Calculated properties

1. LiFePO4 (Pnma): WC largest spin moment on one atom 3.572 μB; vs observed: ordered moment 3.8 μB (olivine, for Fe, neutron diffraction)
2. monoclinic Pt₃Se₄Te₂ (C2/m, no. 12), at 1.5 GPa: optB88-vdW volume 23 Å³/atom
3. monoclinic Mn₂SnMoO₇ (Cm, no. 8), +2% biaxial strain in the (001) plane, other dimensions held: LDA largest spin moment on one atom 4.243 μB, energy relative to the unstrained cell 7.318 meV/atom, mean in-plane stress, positive in tension 4.557 GPa
4. 21R-SiC (R3m), -0.5% uniaxial strain along [0001]: GGA-PBEsol lattice constant a 3.082 Å, lattice constant c 52.63 Å, density 3.229 g/cm³, mean distance to the nearest neighbour 1.883 Å, shortest distance from Si to its first shell of neighbours 1.882 Å, longest distance from Si to its first shell of neighbours 1.888 Å; vs observed: SiC (6H, P63mc): density 3.22 g/cm³ (ceramic, commercial pressure-densified, proprietary additives); unstrained SiC (21R, R3m): a = 3.073, c = 52.78 Å (300 K)
5. trigonal Zr₂Sn₂S₇Se (P3m1, no. 156): GGA-PBE mean electron mass 0.60 m_e
6. orthorhombic CSi₂O₆ (C222, no. 21): SevenNet-l3i5 (machine-learned potential) volume 12 Å³/atom
7. tetragonal ScSi₂TaO₈ (I4̄m2, no. 119), -2% uniaxial strain along [001]: MACE-MPA-0+D3(BJ) (machine-learned potential) energy relative to the unstrained cell 5.300 meV/atom, uniaxial stress, positive in tension -8.082 GPa
8. stishovite (SiO2) (P42/mnm): GGA-PBE energy of formation -2.6 eV/atom; vs observed: formation enthalpy -874.4 kJ/mol (stishovite, 298 K)
9. Ba2ZrTiO6 (P4/mmm): PBE0 theoretical smallest direct gap 4.585 eV
10. Sr2AlTaO6 (P4/mmm), +2% biaxial strain in the (001) plane: GGA-PBEsol (remark: doubtful) hole mass (harmonic mean over directions) 1.248 m_e
11. cubic La₃Sn (Pm3̄m, no. 221): GGA-PBE lattice constant a 5.050 Å, density 6.905 g/cm³, mean distance to the nearest neighbour 3.571 Å; vs observed: a = 5.125 Å (diffraction)
12. orthorhombic LiAlF₄ (Cmmm, no. 65): PBE+D4 hole mass (harmonic mean over directions) 3.242 m_e
13. rhombohedral BiInAsSb (R3m, no. 160): GGA-PBEsol (remark: doubtful) mean Fermi velocity 9.561 10⁵ m/s
14. hexagonal TaVN₂ (P6̄m2, no. 187): GGA-PBE elastic constant C44 226.6 GPa, Poisson's ratio (Hill average) 0.208, longitudinal speed of sound in a polycrystal 7.681 km/s, transverse speed of sound in a polycrystal 4.663 km/s, elastic Debye temperature 714.0 K
15. hexagonal Hf₃Ir (P6₃/mmc, no. 194), at 5 GPa: GGA-PBEsol lattice constant a 5.869 Å, lattice constant c 4.934 Å, density 16.42 g/cm³, mean distance to the nearest neighbour 2.854 Å, mean distance from the Ir site to its 12 nearest neighbours 2.947 Å
16. GeSe, freestanding sheet: r²SCAN electron affinity 3.4 eV
17. monoclinic NaCrAs₂O₇ (P2₁, no. 4): PBE+U lattice constant a 5.063 Å, lattice constant b 8.277 Å, lattice constant c 7.540 Å, β of the conventional cell 108.3 °
18. orthorhombic PdZnPb₈ (C222, no. 21): PET-OMAD-S (machine-learned potential) (remark: without LO-TO splitting) top optical phonon 133 cm-1
19. hexagonal Sc₂GaAlO₆ (P6̄m2, no. 187), -3% biaxial strain in the (0001) plane, other dimensions held: GGA-PBEsol hole mass (harmonic mean over directions) 1.134 m_e
20. rhombohedral MnTi₂SnO₆ (R3, no. 146): r²SCAN (remark: doubtful: it includes the strain energy of another functional's geometry) energy of formation -2.6 eV/atom
21. In3GaSe4 (P3m1), -1.2% uniaxial strain along [1-100]: PBE+D3(BJ) mean transverse strain 0.297 %
22. monoclinic InAl₂GaS₆ (Cm, no. 8): SevenNet-0 (machine-learned potential) (remark: doubtful: it relaxed to a cell whose proportions differ from the given one's by over 8%) volume 24 Å³/atom
23. orthorhombic AlB₃P₄ (Imm2, no. 44): LDA (remark: doubtful) density of states within about 0.2 eV of the Fermi level 0.047 states/eV per atom
24. CuAu-ordered GaP₀.₅As₀.₅, -0.5% biaxial strain in the (001) plane: PET-OMAD-S (machine-learned potential) volume 21 Å³/atom